First-principles data

Mo4SSe7 (Cm) (at 4 GPa) was studied in PBE0@PBE, where its calculated Eg^dir equals 2.188 eV.
Al₂ScLuO₆ (P4/mmm) (at 2.5 GPa) was studied in DFT (PBEsol), where its calculated Eg^dir equals 2.094 eV.
ordered K₀.₅Li₀.₅PbCl₃ (P4/mmm) was studied in HSE06@PBE, where its calculated Eg^dir equals 2.232 eV.
A sheet of thallium gallium telluride (TlGaTe₂) (-0.75% uniaxial strain in its plane, at right angles to a shortest lattice vector) was studied in HSE06@PBE, where its calculated Eg^dir equals 1.289 eV.
Within HSE06@PBE, CdSnO₂ (P4mm) (on the lattice of SnZnO2) is found to have a calculated Eg^dir of 1.621 eV.
Within HSE06@PBE, a sheet of silicon phosphide (SiP) (-2% biaxial strain in its plane) is found to have a calculated Eg^dir of 2.702 eV.
SnPbSr₂O₆ (I4/m) (at 6 GPa) was studied in HSE06 hybrid DFT, where its calculated Eg^dir equals 2.330 eV.
Al3P2As (P3m1) (+1% uniaxial strain along [0001]) was studied in GLLB-SC, where its calculated Eg^dir equals 3.499 eV.
Within HSE06 hybrid DFT, α-GeTe (R3m) (-1.6% biaxial strain in the (0001) plane) is found to have a calculated Eg^dir of 0.673 eV.
Within HSE06@PBE, ordered Mg₀.₂₅Zn₀.₅Hg₀.₂₅Se (Pmm2) (+0.5% biaxial strain in the (001) plane) is found to have a calculated Eg^dir of 1.530 eV.
titanium dioxide (TiO₂) (Pnma) (+1.5% biaxial strain in the (010) plane) was studied in DFT (PBEsol), where its calculated Eg^dir equals 3.230 eV. In the lab, unstrained TiO2 (anatase, I41/amd) shows a smallest direct gap of 3.98 eV (experiment quoted from earlier work).
Within HSE06 hybrid DFT, 1T-tin diselenide is found to have a calculated Eg^dir of 1.500 eV. When it is measured, the smallest direct gap is 1.62 eV (CdI2 type (C6), direct transition, optical absorption).
WO3 (P4/nmm) was studied in AM05, where its calculated Eg^dir equals 0.555 eV. In the lab, WO3 (P21/c) shows a smallest direct gap of 3.5 eV (direct optical gap, photoelectrochemical).
Sc2In2GaN5 (R3m) (+1% biaxial strain in the (0001) plane) was studied in DFT-LDA, where its calculated Eg^dir equals 1.407 eV.
Within r²SCAN+D3(BJ), ordered AlSe₀.₇₅S₀.₂₅ (P3m1) (+3% biaxial strain in the (0001) plane) is found to have a calculated Eg^dir of 2.111 eV.
Within r2SCAN meta-GGA, Al2YLuO6 (Pm) is found to have a calculated Eg^dir of 4.514 eV.
Cd2SeS (P-4m2) was studied in HSEsol, where its calculated Eg^dir equals 1.553 eV.
germanium carbide (GeC) (R3̄m) (on the lattice of SiC) was studied in r2SCAN meta-GGA, where its calculated Eg^dir equals 2.363 eV.
Within GW (G0W0@PBE), antifluorite lithium telluride (at 1 GPa) is found to have a calculated Eg^dir of 4.694 eV.
HfSSe (P3m1) (+1.5% shear strain between [0001] and [1-100]) was studied in HSE06@PBE, where its calculated Eg^dir equals 2.531 eV.
Within HSE06@PBE, ordered Mg₀.₅Zn₀.₅SiO₃ (Cm) (on the lattice of MgZnGe2O6) is found to have a calculated Eg^dir of 5.163 eV.
ordered AgTa₀.₅Nb₀.₅O₃ (R3̄) was studied in PW91, where its calculated Eg^dir equals 1.541 eV.
Within vdW-DF-cx, TaLi₅O₅ (C2/m) (+0.75% uniaxial strain along [100]) is found to have a calculated Eg^dir of 3.827 eV.
Within HSE06@PBE, GeSi₅C₆ (P3m1) (on the lattice of SnSi5C6) is found to have a calculated Eg^dir of 4.111 eV.